Computed values

Na1 Pt2 Se3 [R-3m, no. 166] / PET-OMAD-S+D3(BJ) (machine-learned potential) (remark: doubtful: it relaxed to a cell whose proportions differ from the given one's by over 8%) / volume 20.7 Å³/atom
Ag1 Ca1 P1 [P6_3/mmc, no. 194] / DFT-PBEsol / volume 20.2 Å³/atom [measured: Ag1 Ca1 P1 (P-62m): volume 19.93 Å³/atom (diffraction)]
Al3As2Sb [I-4m2], at 6 GPa / DFT-HSE06 / volume 23.1 Å³/atom
Cd3 Hg1 Te6 Zn2 [P3m1, no. 156] / HISS+SOC / volume 32.6 Å³/atom